DFT results

According to DD-r²SCANH, ScAlN2 (space group P4/mmm) (-0.8% biaxial strain in the (001) plane) has a calculated direct band gap of 1.743 eV.
According to N12-SX, SnZnSe2 (space group R3m) (under 1 GPa pressure) has a calculated direct band gap of 1.106 eV.
At the r2SCAN level, Al2AsBi (space group I-42d) (in the Ga2AsBi lattice) shows a calculated direct band gap of 1.181 eV.
At the HSE06 level, B2NP (space group P-4m2) (ε_biax = +2.4% in the (110) plane) shows a calculated direct band gap of 2.223 eV.
At the DD-RSH-CAM level, 1T-HfS2 (space group P-3m1) (+1.2% shear strain between [1-100] and [11-20]) shows a calculated direct band gap of 2.806 eV.
At the PBEsol level, CaB2O4 (space group Cccm) shows a calculated direct band gap of 5.623 eV.
According to r2SCAN, PNO (space group I2_12_12_1) (ε_biax = -3% in the (010) plane) has a calculated direct band gap of 6.228 eV.
At the PBEsol level, anticotunnite Li2S shows a calculated direct band gap of 3.962 eV.
Experiment gives unstrained AgAlS2 (chalcopyrite, I-42d) a band gap of 3.13 eV. According to B1WC, AgAlS2 (space group P3m1) (+0.5% biaxial strain in the (10-10) plane) has a calculated direct band gap of 2.825 eV.
Experiment gives CdTe (P63mc) a band gap of 1.47 eV (film, UV-Vis absorption). According to optB88-vdW, wurtzite CdTe (space group P6_3mc) (+1% [0001] uniaxial strain, lateral dimensions fixed) has a calculated direct band gap of 0.424 eV.
According to SCAN, Cs2RbAsF6 (space group Fm-3m) has a calculated direct band gap of 4.937 eV.
According to HSE06, Ag2CdSnSe4 (space group I-42m) (+3% biaxial strain in the (110) plane) has a calculated direct band gap of 0.650 eV, an E(ε) − E(0) of 11.33 meV atom⁻¹ and an average in-plane normal stress (+ tensile, − compressive) of 2.188 GPa.
At the HSE06 level, GeSi3C3Sn (space group Cm) ((010)-plane biaxial strain: +1%, cell clamped out of plane) shows a calculated direct band gap of 0.778 eV.
In the lab, unstrained TeO2 (alpha-TeO2 (paratellurite), P41212) shows a smallest direct gap of 3.79 eV (powder, diffuse reflectance spectroscopy). At the r²SCANh level, TeO2 (space group Fdd2) (+3% shear deformation between [100] and [010]) shows a calculated direct band gap of 5.097 eV.
According to MN12-SX, YZn3P3 (space group P63/mmc) has a calculated direct band gap of 1.958 eV.
According to HSE12s, BaGeAs2O8 (space group C2/m) has a calculated direct band gap of 5.620 eV.
According to HSE06, In3Ga5As8 (space group P3m1) has a calculated direct band gap of 0.604 eV.
At the PBE0 level, Al4BAs3Sb2 (space group R3m) (at 2 GPa) shows a calculated direct band gap of 0.517 eV.
According to DD-RSH-CAM, InBN2 (space group P-4m2) (under uniaxial strain of +1.5% in the [001] direction) has a calculated direct band gap of 1.804 eV.
According to r2SCAN, CsAu (space group Fm-3m) has a calculated direct band gap of 2.360 eV.
According to HSE06+D3(BJ), W3MoS4O4 (space group Pm) has a calculated direct band gap of 1.642 eV.
At the HSE06 level, Li2TlRhO4 (space group P2/m) shows a calculated direct band gap of 2.476 eV, a hole effective mass m_h* harmonically averaged over directions of 1.574 m_e, a Hill shear modulus of 37.45 GPa, a polycrystalline Young's modulus (Hill) of 100.7 GPa, a ν_H of 0.344 and a polycrystalline longitudinal sound velocity of 4.559 km/s.
Measurements on CdBr2 (R-3m) find a band gap of 4.5 eV. According to LAK, CdBr2 (space group Fm-3m) has a calculated direct band gap of 1.926 eV.
At the r2SCAN level, YCd2PO6 (space group R-3) shows a calculated direct band gap of 2.589 eV.